Simulation summary

Compound	Space group	Case	Theory	Theoretical Eg [eV]	experiment
ZrSe₂	-	two-dimensional crystal	GFN1-xTB (tight binding)	0.68	-
rock-salt AgCl	Fm-3m	-	HSE03	2.16	band gap = 3.2 eV (indirect)
(010) RuTeSe surface	Pmn2₁, no. 31	18.5 Å thin film	r2SCAN+rVV10	0.16	-
lonsdaleite (C)	P6₃/mmc, no. 194	(101̄1) facet, H-terminated 8.7 Å slab	HSE06@PBE	3.15	bulk C (phase not stated): band gap = 5.47 eV (indirect)
(001) LaCoAl₄ surface	Pmma, no. 51	6.9 Å thin film	GGA-PBEsol	0.00	-
SnGeSe₂	Pmc2₁, no. 26	two-dimensional crystal, 1 layer thick	DFT-LDA	1.08	-
GeSi₂N₄	P2₁/m, no. 11	-	HSE06 hybrid DFT	5.28	-
skutterudite RhSb₃	-	-	optB88-vdW	0.00	-
β-GaSe	-	two-dimensional crystal, 4 monolayers	HSE06@PBE	1.86	GaSe (P63/mmc): band gap = 3.5 eV (film, doped, 1 layer, 77 K, scanning tunnelling spectroscopy)
Ti₃Co₂NiSi₃	Amm2, no. 38	-	WC	0.00	-
(101̄0) wurtzite AlP surface	P6₃mc, no. 186	6.7 Å thin film	HSE06@PBE	2.54	bulk AlP (F-43m): band gap = 2.43 eV
(001) Sc₂AlN₃ surface	Immm, no. 71	18.3 Å thin film	LAK	1.12	-